r2SCAN predicts that rhombohedral magnesium cadmium indium selenide (MgCdIn₄Se₈) (R3m) has a volume of 26 Å³ per atom.

PET-OMat-S (machine-learned potential) gives orthorhombic Ti-Zr compound Ti₅Zr (Amm2) a volume of 18 Å³ per atom.

PBEsol predicts that monoclinic hafnium zirconium palladium germanide (Hf₃ZrPd₄Ge₄) (Pm) (-1% equibiaxial strain in (001)) has a volume of 16 Å³ per atom.

As measured, SnSb2Te4 (R-3m) has a volume of 31.94 Å³/atom (diffraction). rev-vdW-DF2 gives rhombohedral SnSb₂Te₄ (R3̄m) a volume of 33 Å³ per atom.

MACE-MPA-0 (machine-learned potential) predicts that monoclinic Mn₂Fe₂Ge₂N (C2/m) has a volume of 12 Å³ per atom.

r2SCAN predicts that tetragonal Ba-Mg-In compound BaMgIn₃ (I4̄m2) has a volume of 29 Å³ per atom.

r2SCAN gives rhombohedral RuPdGe₂Si₂ (R3̄m) a volume of 16 Å³ per atom.

EAM (force field) gives tetragonal Ta-Mo-Co-Al compound Ta₂MoCo₆Al₃ (P4/mmm) (remark: doubtful: it relaxed to a cell whose proportions differ from the given one's by over 8%) a volume of 14 Å³ per atom.

MACE-MPA-0 (machine-learned potential) predicts that Mg5Zr3 (I4/mmm) (-1.5% biaxial strain in the (001) plane) has a volume of 22 Å³ per atom.

rev-vdW-DF2 gives tetragonal mercury zinc telluride (Hg₂Zn₃Te₅) (I4̄m2) (+3% equibiaxial strain in (001)) a volume of 32 Å³ per atom.

PET-OMAD-S (machine-learned potential) gives rhombohedral tantalum cobalt nickel silicide (Ta₂Co₃NiSi₆) (R3m) (pressurized to 6 GPa) a volume of 13 Å³ per atom.

In experiments on unstrained In2Si2O7 (C2/m), the volume is 11.89 Å³/atom (300 K, diffraction). PBEsol predicts that monoclinic In₂Si₂O₇ (C2/m) (under uniaxial strain of +0.8% in the [001] direction) has a volume of 12 Å³ per atom.

r2SCAN gives trigonal In₈P₄As₃Sb (P3m1) a volume of 28 Å³ per atom.

SCAN+rVV10 predicts that tetragonal gold gallium phosphide (Au₅GaP) (P4/mmm) has a volume of 17 Å³ per atom.

r2SCAN+D3(BJ) gives orthorhombic zirconium nickel arsenide (ZrNiAs) (Cmcm) a volume of 17 Å³ per atom.

HSE06 predicts that orthorhombic barium bismuth arsenide (Ba₃BiAs₄) (Immm) (under uniaxial strain of +1.5% in the [001] direction) has a volume of 34 Å³ per atom.